Computed values

GAM predicts that Hg3TeSe2 (space group Cmc21) (-3% uniaxial strain along [001]) has a theoretical band gap of 0.00 eV.
MVS gives Au2LiSb (space group P4/mmm) a density of states within about 0.2 eV of the Fermi level of 0.360 states/eV per atom and a mean Fermi velocity of 8.053 10⁵ m/s.
rev-vdW-DF2 predicts that Al2TeS4 (space group C2/m) (+3% shear strain between [010] and [100]) has a mean electron mass of 0.38 electron masses.
GFN1-xTB (tight binding) gives Ti4PbC3 (space group P63/mmc) a volume of 12.2 Å³ per atom.
M06-SX predicts that Sr2CuInO3S (space group P4/nmm) has a theoretical band gap of 2.37 eV. In experiments on it, the band gap is 2.29 eV (powder, diffuse reflectance).
LDA (VWN) gives Ge2 W1 (space group P6₂22) a density of states within about 0.2 eV of the Fermi level of 0.325 states/eV per atom.
PBEsol gives ordered LiSn₁.₅Ge₀.₅Te₃ (space group C2/m) an energy of formation of -0.40 eV per atom.
r2SCAN+D3(BJ) gives C2H6Cl5SeTa (space group Cmc21) a volume of 17.2 Å³ per atom.
EAM (force field) gives Co1 Pt3 (space group P4/mmm) a shear modulus (Hill average) of 71.22 GPa, a Young's modulus (Hill average) of 196.0 GPa, an elastic constant C11 of 383.2 GPa, an elastic constant C12 of 201.7 GPa, an elastic constant C13 of 231.2 GPa and an elastic constant C33 of 292.4 GPa.
r2SCAN+D4 gives C2H4S2 (space group Pna21) (+1.5% shear strain between [010] and [100]) (remark: doubtful: the cell may not be fully relaxed) an energy relative to the unstrained cell of 0.015 meV/atom.
HSE06 predicts that HfTa3Si2C6 (space group P3m1) (remark: doubtful: it includes the strain energy of another functional's geometry) has an energy of formation of -0.05 eV per atom.
DD-RSH-CAM predicts that O3 Se1 (space group P4̄2₁c) has a theoretical smallest direct gap of 6.730 eV.